formula  space group  case  functional  remark  V/N [Å^3/atom]  measured
cubic Co2Ta  Fd-3m, no. 227  -  LDA  -  11.9  volume = 12.59 Å³/atom (diffraction)
MgO  F-43m  -  GGA-PBEsol  -  11.9  MgO (Fm-3m): volume = 9.35 Å³/atom (300 K, diffraction)
orthorhombic Sn2LaKO6  Amm2, no. 38  -2% isotropic strain within the (010) plane  PET-OMat-S (machine-learned potential)  -  13.5  -
cubic NbZrLaKO6  F-43m, no. 216  -  PET-OMAD-S (machine-learned potential)  -  13.5  -
monoclinic ScYN2  C2/m, no. 12  -  GGA-PBE  -  13.2  -
monoclinic Ti2WHfC4  C2/m, no. 12  -  r²SCAN  -  10.7  -
ζ-Ta4C3  R-3m, no. 166  -  MACE-MPA-0 (machine-learned potential)  -  12.3  -
trigonal ZnHgTe2  P3m1, no. 156  -  LDA  -  30.5  -
tetragonal NbAs  I4_1md, no. 109  +2% isotropic strain within the (001) plane  WC  -  17.7  unstrained NbAs (I41md): volume = 17.39 Å³/atom (diffraction)
orthorhombic Al6TaTi  Cmmm, no. 65  +1.5% isotropic strain within the (001) plane  LDA  -  15.6  -
cubic W2CoTa  F-43m, no. 216  -  GGA-PBEsol  not the ground state  14.9  -
CSi2O6  C222  at 12 GPa  GGA-PBE  -  11.1  -
monoclinic Ca4Se3Te  Cm, no. 8  -  MACE-MPA-0+D3(BJ) (machine-learned potential)  -  37.2  -
rhombohedral FeZnYO4  R3m, no. 160  -  PET-OMat-S (machine-learned potential)  -  12.9  -
WHf2SiO8  Pm  -  GGA-PBEsol  -  10.9  -
Sn3STe2  P3m1  P3m1 order with 33% unlike pairs  GGA-PBE  -  30.0  -